DFT results

Task: estimate the GGA-PBEsol result for K5H4Cl (R-3m) (remark: without LO-TO splitting).
Answer: ω_max(Γ) 749 1/cm

Task: estimate the HSE result for HfGeW2Si2 (Amm2).
Answer: volume per atom 15 Å³/atom

Q: What does HSE give for Ag2ZnAsSeS3 (Cc) (remark: doubtful: the cells may differ in a second way, such as a distortion that only some of them made, so their differences needn't come from the stated change)?
A: The calculated bandgap energy is 0.0 eV.

Task: estimate the GGA-PBEsol result for GdCdAsO (P4/nmm) (-2.4% biaxial strain in the (001) plane, other dimensions held).
Answer: magnetic moment 1.8 Bohr magnetons per atom

In the lab, C6H10N22O4 (P-1) at ambient pressure shows a volume of 10.11 Å³/atom (173 K, diffraction).
Q: What does LDA give for C6H10N22O4 (P-1) (at a pressure of 3 GPa)?
A: The volume per atom is 8 Å³/atom.

Task: estimate the vdW-DF2 result for LaPt2Zn2 (I4/mmm).
Answer: K0 89 GPa

Q: What does PBEsol+DMFT give for NiAg2CuSn4 (C2/m)?
A: The largest persistent d-electron local moment in the paramagnet is 0.026 μ_B, the largest equal-time local magnetic moment of any d shell is 0.945 μ_B and the quasiparticle mass renormalization is 1.046.

Task: estimate the r²SCAN result for Ag3Cu4 (I4/mmm) (under biaxial strain of -1% in the (001) plane).
Answer: density of states within about 0.2 eV of the Fermi energy 0.288 states/eV per atom, energy difference ΔE with respect to the unstrained lattice 0.624 meV/atom and average in-plane normal stress (+ tensile, − compressive) -0.337 GPa

Task: estimate the PET-OMat-S (machine-learned potential) result for RuTiTaO6 (P42nm).
Answer: G_VRH 97.44 GPa, Hill-averaged Young's modulus 253.1 GPa, elastic modulus C11 286.0 GPa, elastic modulus C12 189.2 GPa, elastic modulus C13 151.0 GPa and elastic modulus C33 334.4 GPa

Task: estimate the LDA result for TaSnSi6C4Ge4 (Amm2).
Answer: density of states within about 0.4 eV of the Fermi energy 0.302 states/eV per atom

Task: estimate the r²SCAN result for ordered Mg0.5Cd0.25Zn0.25S (P3m1) (under biaxial strain of -1.2% in the (0001) plane).
Answer: effective mass of electrons 0.24 m_0

In experiments on Sb2O3 (Fd-3m) at ambient pressure, the volume is 17.17 Å³/atom (diffraction).
Task: estimate the SCAN result for Sb2O3 (antimony trioxide) (P63mc) (at a pressure of 12 GPa).
Answer: volume per atom 13 Å³/atom